Computed values

Crystal & Space group & System & Functional & Remark & Result & observed \\
\hline
Ba1 Ga2 Li2 Mg2 & R$\bar{3}$m & - & r2SCAN & - & formation energy -0.27 eV/atom & - \\
As2 Au6 O6 S1 Se1 & R3 & - & MACE-MPA-0 (machine-learned potential) & - & elastic constant C44 6.32 GPa; Poisson's ratio (Hill average) 0.383; longitudinal speed of sound in a polycrystal 2.179 km/s; transverse speed of sound in a polycrystal 0.948 km/s; elastic Debye temperature 115.3 K & - \\
TiGaB & P-6m2 & +0.5% biaxial strain in the (0001) plane & MACE-MPA-0 (machine-learned potential) & - & lowest optical phonon at the zone centre (negative if imaginary) 145.6 cm⁻¹ & - \\
Al1 In2 Ti3 & P4/mmm & - & AM05 & - & calculated band gap 0.00 eV & - \\
tantalum digermanide (TaGe$_2$) & Fddd & - & HSE06 & - & volume 16.1 Å³/atom & TaGe2 (P6222): volume = 15.79 Å³/atom (diffraction) \\
Al1 Co1 Mn2 & F$\bar{4}$3m & -1.5% (110) biaxial strain & HSE06 & doubtful: the run may have ended in a false, metastable or unconverged electronic or spin state & largest spin moment on one atom 3.742 μB & - \\
B2 Ge1 Mg1 O6 & R$\bar{3}$ & +3% (11$\bar{2}$0) biaxial strain & HSE06 & - & calculated smallest direct gap 6.249 eV & - \\
CuPN2 & I-42d & - & r2SCAN & - & lattice constant a 4.461 Å; lattice constant c 7.692 Å; density 5.318 g/cm³; mean distance to the nearest neighbour 1.760 Å; shortest distance from P to its first shell of neighbours 1.648 Å; longest distance from P to its first shell of neighbours 1.648 Å & a = 4.503, c = 7.616 Å (powder X-ray diffraction) \\